Calculations on cubic W7NbC8 [Fm-3m] with RPBE yield a calculated bandgap of 0.00 eV.

Calculations on the (100) surface of ZrTiO4 [I-4m2] (3.9 Å film) with HSE06 yield a calculated bandgap of 5.26 eV. Experiment gives bulk ZrTiO4 (alloy, Pbcn) a band gap of 3.65 eV (diffuse reflectance at room temperature).

Calculations on AlIn3Sb2Bi2 [Fmm2] with PBE+D3(BJ) yield a DOS within ~0.4 eV of E_F of 0.326 states/eV per atom.

Calculations on orthorhombic Zr2BaCaO6 [Amm2] with GGA-PBEsol yield an electron band mass of 0.65 m₀.

With GGA-PBEsol, we obtain for Sb substituting for Te in a sheet of Ga2TeSe (under +0.5% of biaxial strain in its plane, 11.1% Sb) a calculated maximum bandgap in the neighbourhood of the Fermi energy of 0.906 eV and a calculated energy separation between the highest filled and lowest empty states of 0.000 eV.

Calculations on neutral nitrogen in an interstitial position in hexagonal SnCu3 [P6_3/mmc] (24-site supercell) with GGA-PBEsol yield a DOS within ~0.4 eV of E_F of 0.314 states/eV per atom.

With PET-OMat-S (machine-learned potential), we obtain for a neutral arsenic vacancy in CuPt-ordered Ga2PAs (28-atom supercell, referenced to the pure elements) a formation energy E_f of 2.20 eV.

With GGA-PBE, we obtain for the (11-20) surface of KNaI2 [R-3m] (9.4 Å film) (remark: doubtful: it includes the strain energy of another functional's geometry) a specific surface energy of 0.15 J m⁻².

Calculations on beta-copper monochloride with PET-OMAD-S+D3(BJ) (machine-learned potential) yield an atomic volume of 17.8 Å³/atom. In the lab, it shows a volume of 21.25 Å³/atom (diffraction).

Calculations on monoclinic Sn3Si5 [Pm] with GGA-PBE yield a unit-cell parameter a of 5.910 Å, a length of lattice vector b of 4.176 Å, a cell parameter along the c axis of 8.338 Å, a D_calc of 4.007 g/cm³, a ⟨d_NN⟩ of 2.454 Å and a conventional unit cell angle β of 90.24 °.

Calculations on monoclinic PtSnSSe3 [Pm] with PBE+D3(BJ) yield a unit-cell parameter a of 5.346 Å, a length of lattice vector b of 3.764 Å, a cell parameter along the c axis of 6.495 Å, a D_calc of 7.407 g/cm³, a ⟨d_NN⟩ of 2.508 Å and a conventional unit cell angle β of 91.35 °.

With r²SCAN, we obtain for a neutral nitrogen vacancy (next to 1 Ge and 2 Si) in tetragonal GeSi5N8 [I-4] (28-atom supercell, referenced to the pure elements) (remark: doubtful: it includes the strain energy of another functional's geometry) a formation energy E_f of 4.66 eV.

Calculations on a (001)-oriented surface of low cristobalite (silicon(IV) oxide) (7.0 Å thick) with GGA-PBEsol yield a calculated minimum direct energy gap of 3.573 eV. As measured, bulk SiO2 (P42/mnm) has an optical gap of 8.75 eV (single crystal, 290 K, optical absorption threshold).

With MACE-MPA-0 (machine-learned potential), we obtain for monoclinic ThBaTe4 [C2/m] a formation energy from the elements of -1.27 eV per atom.

Calculations on a neutral antimony vacancy (site 2 of 2) in monoclinic Ga5As3Sb2 [Cm] (30-site supercell) with GGA-PBEsol yield an average nearest-neighbor outward relaxation at the defect site of -0.332 Å and a maximum displacement of a host atom from its unrelaxed position of 0.642 Å.

With r²SCAN, we obtain for chalcopyrite silver aluminum ditelluride a D_calc of 5.277 g/cm³, a ⟨d_NN⟩ of 2.675 Å, a unit-cell parameter a of 6.370 Å, a cell parameter along the c axis of 12.10 Å and a mean separation ⟨d⟩ between aluminum and its 4 closest neighbors of 2.634 Å. Experimentally, AgAlTe2 (I-42d) has a = 6.309, c = 11.85 Å (chalcopyrite, 298 K).